Simulation summary

LAK gives trigonal CaH6MgSr (P3m1) a calculated energy gap of 3.07 eV.
HSE gives wurtzite zinc telluride (P63mc) (+2% uniaxial strain along [11-20]) a calculated energy gap of 2.09 eV. When ZnTe (P63mc) is measured, the band gap is 2.3 eV (nanostructure, micro-photoluminescence of single nanowires at room temperature).
HSE12s predicts that tetragonal SiSn (P4122) (+1.8% shear strain between [100] and [001]) has a calculated energy gap of 0.34 eV.
HSE gives tetragonal Ag6GeO8S (I41/amd) a calculated energy gap of 0.79 eV.
WC gives tetragonal Ag2Cl5FTc (I4mm) a calculated energy gap of 0.00 eV.
HSE predicts that orthorhombic BaFeO5Sr2 (Immm) (spins ferromagnetic) has a calculated energy gap of 0.00 eV.
GGA-PBEsol gives tetragonal Ir4Mg3Nb (I4/mmm) a calculated energy gap of 0.00 eV.
HSEsol predicts that rhombohedral In6SnTe10 (R-3m) has a calculated energy gap of 0.00 eV.